DFT results

With HISS, we obtain for Mg<sub>2</sub>Cd<sub>3</sub>S<sub>2</sub>Se<sub>3</sub> (R3m) a computed smallest direct gap of 2.438 eV.

With HSE06 hybrid DFT, we obtain for L21 NbRu<sub>2</sub>Al (+1.5% uniaxial strain along [111]) (remark: doubtful) a computed smallest direct gap of 0.502 eV.

With HSE06+D3, we obtain for orthorhombic mercury monoxide (-2% biaxial strain in the (001) plane) a computed smallest direct gap of 3.042 eV, an energy relative to the unstrained cell of 3.542 meV/atom and a mean in-plane stress, positive in tension of -1.508 GPa.

With HSE06 hybrid DFT, we obtain for CsClF<sub>6</sub> (R-3) a computed smallest direct gap of 4.759 eV.

With r2SCAN+D3(BJ), we obtain for TeS2 (C2) (remark: doubtful: it relaxed to a cell whose proportions differ from the given one's by over 8%) a computed smallest direct gap of 1.721 eV.

Calculations on Cd2Zn2STe3 (Pm) (on the lattice of Hg2Zn2STe3) with OFR2 yield a computed smallest direct gap of 0.167 eV.

With MS-PBEl, we obtain for Sc<sub>2</sub>O<sub>2</sub>Se (P-3m1) (-1% uniaxial strain along [0001]) a computed smallest direct gap of 2.495 eV.

Measurements on In0.25Ga0.75N (alloy, wurtzite, P63mc) find a band gap of 2.71 eV (film, spectroscopic ellipsometry). With TASK, we obtain for Ga3InN4 (R3m) a computed smallest direct gap of 1.452 eV.

With vdW-DF2, we obtain for BaP (C2/m) a computed smallest direct gap of 0.333 eV.

With HSE06 hybrid DFT, we obtain for In2Al2NP3 (Pmm2) a computed smallest direct gap of 0.909 eV.

With r2SCAN meta-GGA, we obtain for Cu2Ga2STe3 (C2) a computed smallest direct gap of 0.770 eV.

With r2SCAN meta-GGA, we obtain for RbInAsH (P3m1) a computed smallest direct gap of 1.099 eV.

With HSE06 hybrid DFT, we obtain for BeCd<sub>3</sub>Te<sub>4</sub> (Pmm2) a computed smallest direct gap of 1.907 eV.

Calculations on YCd2SbO6 (R3) (on the lattice of YCd2BiO6) with HISS yield a computed smallest direct gap of 4.299 eV.

With DD-RSH-CAM, we obtain for GaAl5N6 (P31m) a computed smallest direct gap of 5.887 eV.

With HSE12, we obtain for Zr<sub>2</sub>SSe<sub>2</sub>Te (Pm) a computed smallest direct gap of 0.831 eV.